Calculated properties

Formula & Space group & Case & measured & Method & Remark & Computed E_gap [eV] \\
\hline
SrLi4Se2Br2 & No. 123 & lattice parameters set to Li4SrSe2I2 values & - & PBE+D3(BJ)+SOC & - & 2.6 \\
PbOSe & No. 198 & - & - & HSE06 & - & 0.0 \\
NbWS3Se & - & 2D slab, +1.5% in-plane uniaxial strain perpendicular to the shortest lattice vector & - & PBE & - & 0.0 \\
RuCu & P-6m2 & - & - & LAK & - & 0.0 \\
ordered Hf0.5Zr0.5O2 & No. 7 & (001)-plane biaxial strain: -1.5%, cell clamped out of plane & - & PBE & - & 3.9 \\
Al2In4P5Sb & No. 6 & -4.5% strain applied along the [001] axis & - & HSE06@PBE & - & 1.1 \\
NbBiLi2O6 & No. 148 & - & - & PBE0@PBE & - & 3.5 \\
WTeO6 & No. 127 & - & - & HSE06 & - & 1.9 \\
TaPO5 & No. 15 & lattice parameters set to VPO5 values & - & r2SCAN & - & 4.5 \\
copper aluminium ditelluride & No. 156 & under 4 GPa & CuAlTe2 (I-42d) at ambient pressure: band gap 2.06 eV (approximate) & B3LYP & - & 0.7 \\
rutile TiO2 & P42/mnm & +2.4% biaxial strain in the (001) plane, other dimensions held & unstrained TiO2 (rutile, P42/mnm): band gap 3.0 eV (direct) & HSE03 & - & 3.1 \\
Ru2LaAs2 & No. 139 & - & band gap 0 eV (a metal, no gap) & r2SCAN & - & 0.0 \\
beta-antimony dioxide & - & +0.8% strain applied along the [001] axis & unstrained SbO2 (Pna21): band gap 3.26 eV (powder, UV-vis absorption at room temperature) & HSE06@PBE & - & 3.3 \\
NbTiGe2 & No. 25 & lattice parameters set to TiVGe2 values & - & LDA+SOC & - & 0.0 \\
Ga3InPAs3 & No. 25 & - & - & GW (G0W0@PBE) & - & 0.8 \\
Zr2N2S & No. 194 & under 3 GPa & Zr2N2S (P63/mmc): optical gap 2.9 eV (film, nanostructure, 99 nm, ellipsometry) & PBEsol & - & 0.5 \\
BiLi3O4 & No. 31 & - & - & RPBE & - & 1.3 \\
ordered In0.25Ga0.75N & No. 156 & - & In0.25Ga0.75N (alloy, wurtzite, P63mc): band gap 2.71 eV (film, spectroscopic ellipsometry) & PBE0 & - & 2.5 \\
Sr2SnZrS2O4 & I4/m & - & - & PBEsol & - & 2.8 \\
GeSSe & - & 2D slab & - & PBEsol & doubtful: the gap is so narrow that the bands may be crossed or inverted & 0.0 \\
ScGaGeSiO7 & P1 & -3% biaxial strain in the (001) plane & - & HSE06 & - & 5.9 \\
GeSi3C3Sn & No. 8 & (001)-plane biaxial strain: +2.25%, cell clamped out of plane & - & r2SCAN & - & 0.0 \\
Ti3CaSr2O9 & No. 123 & - & - & HSE06 & - & 3.3 \\
hexagonal zinc telluride & No. 186 & - & ZnTe (P63mc): band gap 2.3 eV (nanostructure, micro-photoluminescence of single nanowires at room temperature) & HSE06@PBE & - & 2.2 \\